Computed values

C5H12Cl2N4OZn (P-1) by LDA → calculated band gap 4.1 eV
cubic Ru<sub>3</sub>Ga (No. 221), keeping the Fe<sub>3</sub>Ga lattice by HSE06 → calculated band gap 0.0 eV
orthorhombic tungsten diphosphide (WP<sub>2</sub>) (No. 36), shear strain of +2.25% between the [001] and [100] directions by PBEsol → calculated band gap 0.0 eV; vs lab value: unstrained WP2 (Cmc21): band gap = 0 eV (a metal, no gap)
orthorhombic Zn<sub>7</sub>S<sub>3</sub>Se<sub>4</sub> (No. 44), +1% (001) biaxial strain, out-of-plane dimension fixed by HSE06 → calculated band gap 2.5 eV
tetragonal LiNa<sub>2</sub>VSe<sub>4</sub> (No. 121) by r2SCAN → calculated band gap 1.0 eV
trigonal MgZn<sub>5</sub>Se<sub>2</sub>Te<sub>4</sub> (No. 156) by HSEsol → calculated band gap 1.6 eV
monoclinic CaGe<sub>4</sub>O<sub>9</sub> (No. 5), +1% (010) biaxial strain, out-of-plane dimension fixed by evGW0@r²SCAN → calculated band gap 5.9 eV
hexagonal titanium(II) selenide (TiSe) (No. 194), keeping the TiPo lattice by LDA → calculated band gap 0.0 eV
CaAg2SnS4 (I-42m) by DD-RSH-CAM → calculated band gap 2.6 eV
C14H18Ag2Cl4N2 (C2/m), -1.5% biaxial strain in the (001) plane by rVV10 → calculated band gap 0.3 eV
Hf2Ta2S5Se3 (P3m1), at 3 GPa by LDA → calculated band gap 0.0 eV
monoclinic Mg<sub>3</sub>Cd<sub>2</sub>HgTe<sub>6</sub> (No. 8), uniaxially strained by +3% along [100] by vdW-DF2 → calculated band gap 0.8 eV